BiLaNd6O12 (space group R-3) by r2SCAN+rVV10 => shear modulus μ 47 GPa, Young's modulus of elasticity 126 GPa
LuPdSc (space group C2/m) by r²SCAN => shear modulus μ 35 GPa, Young's modulus of elasticity 93 GPa
Cu4KS2Te (space group P4/mmm) by r²SCAN => shear modulus μ 23 GPa, Young's modulus of elasticity 60 GPa
AlCaSbTe (space group P6_3mc) by r2SCAN+rVV10 => shear modulus μ 22 GPa, Young's modulus of elasticity 57 GPa
InSbTe2 (space group R-3m) by r2SCAN+rVV10 => shear modulus μ 26 GPa, Young's modulus of elasticity 65 GPa
1T-Li2NiO2 by r2SCAN+U => shear modulus μ 83 GPa, Young's modulus of elasticity 206 GPa
ZrTiGeO6 (space group P321) by PBEsol => shear modulus μ 83 GPa, Young's modulus of elasticity 220 GPa
VSbO5 (space group P-1) by r²SCAN => shear modulus μ 32 GPa, Young's modulus of elasticity 82 GPa
CoNi2 (space group P6_3/mmc) by r²SCAN => shear modulus μ 101 GPa, Young's modulus of elasticity 263 GPa
B7F64FeSb8 (space group Cm) by r2SCAN+rVV10 => shear modulus μ 9 GPa, Young's modulus of elasticity 22 GPa
Ag2GeHgTe4 (space group I-4) by r2SCAN+rVV10 => shear modulus μ 14 GPa, Young's modulus of elasticity 37 GPa
CuPtSi2 (space group P2_1/m) by r²SCAN => shear modulus μ 65 GPa, Young's modulus of elasticity 170 GPa
MgCu2-type Fe2Sc by PBEsol => shear modulus μ 73 GPa, Young's modulus of elasticity 189 GPa
Rb3Mg2BrCl6 (space group I4/mmm) by r2SCAN+rVV10 => shear modulus μ 14 GPa, Young's modulus of elasticity 35 GPa
C7Ta6Yb2 (space group P-3m1) by r²SCAN => shear modulus μ 69 GPa, Young's modulus of elasticity 185 GPa
Sm2O3 (space group P-3m1) by r²SCAN => shear modulus μ 50 GPa, Young's modulus of elasticity 135 GPa; vs experiment: Sm2O3 (C2/m): shear modulus = 54.8 GPa (polycrystal, room-temperature moduli extrapolated linearly to zero porosity); Sm2O3 (phase not stated): Young's modulus = 183 GPa (293 K)